DFT results

Within r2SCAN+rVV10, a 2D sheet of monoclinic Sn<sub>2</sub>MoS<sub>6</sub> (#12) (1L) is found to have a near-Fermi-level density of states (DOS, window half-width ≈ 0.2 eV) of 0.232 states/eV per atom, a spin polarization around the Fermi energy of 33.91 % and a maximum site-projected spin moment of 1.423 μ_B.
The (11-20) surface of Mg2BeCd2Te5 (R3m) (4.5 Å film) was studied in r2SCAN+rVV10, where its CBM depth below vacuum equals 3.15 eV.
triclinic HfGeSi<sub>2</sub>N<sub>4</sub>O<sub>2</sub> (#1) was studied in MACE-MPA-0 (machine-learned potential), where its volume equals 14.1 Å3/atom.
Within PBEsol, trigonal Cs<sub>3</sub>P<sub>2</sub>Cl<sub>9</sub> (#164) is found to have a volume of 28.7 Å3/atom.
monoclinic ordered Sn<sub>0.5</sub>Ge<sub>0.25</sub>Si<sub>0.25</sub>O<sub>2</sub> (#10) was studied in PBE, where its electron band mass equals 0.21 m_e.
Within PBE0@PBE, a (110) slab of tetragonal ordered PbS<sub>0.5</sub>Se<sub>0.5</sub> (#123) (t<sub>film</sub> = 6.0 Å) is found to have a calculated direct band gap of 2.643 eV. Measurements on bulk PbS0.5Se0.5 (alloy, Fm-3m) find a band gap of 0.33 eV (300 K).
A (010) slab of monoclinic ordered In<sub>0.2</sub>Ga<sub>0.4</sub>Al<sub>0.4</sub>As (#8) (t<sub>film</sub> = 8.2 Å) was studied in PBE, where its IP equals 5.13 eV.
monoclinic PtSnS<sub>4</sub> (#10) was studied in PBE+D3(BJ), where its volume equals 20.0 Å3/atom.
Within r2SCAN, Li substituting for Au in AuSb2 (Pa-3) (1 in 8) is found to have a unit cell dimension a of 6.719 Å, a mean distance between the dopant and its 6 nearest neighbours of 2.769 Å and a relative change in volume per atom of -0.765 %.
Within vdW-DF-cx, a (11-20) slab of rhombohedral ordered In<sub>0.5</sub>Ga<sub>0.5</sub>N (#160) (t<sub>film</sub> = 5.1 Å) is found to have an IP of 5.06 eV.
Within LDA, a chlorine-for-selenium substitution in trigonal vanadium diselenide (#164) (doped at 1 in 16, biaxially strained by +1.5% in the (0001) plane) (remark: doubtful) is found to have a M<sub>tot</sub> per cell of 1.474 μ_B.
A 2D sheet of rhombohedral ordered AlTe<sub>0.5</sub>Se<sub>0.5</sub> (#160) (1L) was studied in HSE03, where its calculated direct band gap equals 2.571 eV.
Within PBEsol, hexagonal ordered SrAl<sub>0.25</sub>Ga<sub>0.75</sub>Ge (#187) is found to have a heat of formation of -0.55 eV atom⁻¹.
Within rev-vdW-DF2, a neutral tantalum-on-chromium antisite defect in trigonal CrMo<sub>2</sub>TaN<sub>4</sub> (#156) (supercell of 32 atoms) (remark: doubtful: a missing or small moment may come from starting with too little spin, or none) is found to have a near-Fermi-level density of states (DOS, window half-width ≈ 0.4 eV) of 0.368 states/eV per atom.
A nickel-for-palladium substitution in tetragonal Pd<sub>2</sub>ThSi<sub>2</sub> (#139) (substitution level 1/10) was studied in r2SCAN, where its unit cell dimension a equals 4.208 Å, its c lattice constant equals 9.961 Å, its mean distance between the dopant and its 4 nearest neighbours equals 2.381 Å and its relative change in volume per atom equals -1.069 %.
A (001) slab of tetragonal Nb<sub>2</sub>TaC<sub>3</sub> (#139) (t<sub>film</sub> = 20.2 Å) was studied in r2SCAN, where its near-Fermi-level density of states (DOS, window half-width ≈ 0.2 eV) equals 0.313 states/eV per atom.